Computed values

1. hexagonal CoCu (No. 187): LDA net magnetic moment 0.72 μB/atom
2. monoclinic W$_{3}$MoS$_{4}$Se$_{4}$ (No. 6), -1.5% axial strain in the [010] direction: GFN1-xTB (tight binding) mean electron effective mass 0.80 m_e
3. cubic K$_{2}$PtI$_{6}$ (No. 225): HSE06@PBE calculated smallest direct gap 1.055 eV; vs expt.: K2PtI6 (P4/mnc): band gap 1.36 eV (powder)
4. rhombohedral CdMg$_{4}$S$_{3}$Se$_{2}$ (No. 160): PBEsol lowest optical phonon at the zone centre (negative if imaginary) 34.25 cm⁻¹, mean electronic relative permittivity 4.786, long-wavelength refractive index (mean over directions) 2.188, birefringence (extraordinary less ordinary index) -0.007
5. rock-salt ZnO, (001) plane strained biaxially by +1.6%: GLLB-SC hole mass (harmonic mean over directions) 0.922 m_e; vs expt.: unstrained ZnO (wurtzite, P63mc): hole mass 0.59 m_e (single value)
6. rock-salt AgBr (Fm-3m): GFN1-xTB (tight binding) hole mass (harmonic mean over directions) 0.695 m_e, shear modulus (Hill average) 10.83 GPa, Young's modulus (Hill average) 30.49 GPa, elastic constant C11 85.38 GPa, elastic constant C12 39.50 GPa; vs expt.: hole mass 1.71 m_e (single crystal, polaron mass; one of two values from band anisotropy, cyclotron resonance), shear modulus 8.8 GPa, Young's modulus 24.7 GPa, C11 56.3 GPa (cubic, single crystal, 298 K), C12 32.8 GPa (cubic, single crystal, 298 K)
7. rhombohedral ScFeO$_{3}$ (No. 161): PET-OMat-S (machine-learned potential) shear modulus (Hill average) 76.23 GPa, Young's modulus (Hill average) 199.0 GPa, elastic constant C11 298.4 GPa, elastic constant C12 145.8 GPa, elastic constant C13 110.1 GPa, elastic constant C33 228.0 GPa
8. hexagonal Ni$_{7}$Al$_{2}$Ge$_{2}$ (No. 187), (0001) plane strained biaxially by -1.5%: MACE-MPA-0 (machine-learned potential) energy relative to the unstrained cell 7.014 meV/atom, mean in-plane stress, positive in tension -6.162 GPa
9. tetragonal CsRbClI (No. 99): r2SCAN (remark: doubtful) hole mass (harmonic mean over directions) 1.305 m_e
10. monoclinic Ta$_{7}$WC$_{6}$Si$_{2}$ (No. 8), -1.6% axial strain in the [001] direction: PBE density of states within about 0.4 eV of the Fermi level 0.379 states/eV per atom, energy relative to the unstrained cell 2.357 meV/atom, uniaxial stress, positive in tension -3.736 GPa
11. CrSbI (P-6m2), on the lattice of WSbI: rev-vdW-DF2 density of states within about 0.2 eV of the Fermi level 0.895 states/eV per atom, spin polarisation near the Fermi level -14.33 %, largest spin moment on one atom 2.873 μB
12. orthorhombic TaNbCN (No. 44): LDA volume 10.8 Å³/atom
13. trigonal Al$_{2}$PAs (No. 156), (0001) plane strained biaxially by +1.5%: GFN1-xTB (tight binding) volume 21.9 Å³/atom
14. trigonal BiGaSe$_{2}$Te (No. 156), at a pressure of 1.5 GPa: r²SCAN+D3(BJ) density of states within about 0.4 eV of the Fermi level 0.173 states/eV per atom
15. rhombohedral Cd$_{2}$STe (No. 160): PBEsol lowest optical phonon at the zone centre (negative if imaginary) 34.87 cm⁻¹
16. rhombohedral CaSr$_{4}$ (No. 166), lattice fixed to that of BaSr$_{4}$: r2SCAN mean distance to the nearest neighbour 4.280 Å, mean distance from the Ca site to its 12 nearest neighbours 4.292 Å